| Compound | Space group | Case | measured | Theory | Remark | Result |
|---|---|---|---|---|---|---|
| PtHfSi | F-43m | - | - | DFT-PBE | - | static dielectric constant 19 |
| WTi | Cmmm | biaxial ε∥ = +2%, (001) plane | - | EAM (force field) | - | lowest optical phonon at the zone centre (negative if imaginary) 96.72 cm⁻¹ |
| Ag5AuCl6 | R3 | - | - | PET-OMat-S (machine-learned potential) | - | lowest optical phonon at the zone centre (negative if imaginary) -45.77 cm⁻¹ |
| Zr3HfO8 | P-4m2 | - | - | DFT-PBE | doubtful: it includes the strain energy of another functional's geometry | formation energy -3.4 eV/atom |
| rutile tin dioxide | - | - | volume 11.91 Å³/atom (diffraction) | DFT-PBEsol | - | volume 12 Å³/atom |
| Sn3AgZr5 | P63/mcm | - | - | SevenNet-l3i5 (machine-learned potential) | without LO-TO splitting | highest zone-center phonon 195 cm-1 |
| HgMgCl4 | P-4m2 | under an applied pressure of 2 GPa | - | PET-OMat-S+D3(BJ) (machine-learned potential) | - | volume 23 Å³/atom |
| HgPb4Se5 | I4/mmm | - | - | DFT-PBEsol | - | formation energy -0.4 eV/atom |
| Pt2VSe6 | C2/m | - | - | PBE+D3(BJ) | - | lattice constant a 19.06 Å; lattice constant b 3.658 Å; lattice constant c 5.173 Å; density 8.424 g/cm³; mean distance to the nearest neighbour 2.515 Å; β of the conventional cell 90.29 ° |
| AlGaN2 | F-43m | - | - | PET-OMAD-S (machine-learned potential) | - | formation energy -1.0 eV/atom |
| ZnHgCd2Se4 | Cm | - | - | DFT-r2SCAN | doubtful: it includes the strain energy of another functional's geometry | formation energy -0.6 eV/atom |
| Mo2W2S7Se | Pm | under uniaxial strain of -1% in the [010] direction | - | PBE+D3(BJ) | - | electron effective mass 0.60 m_e |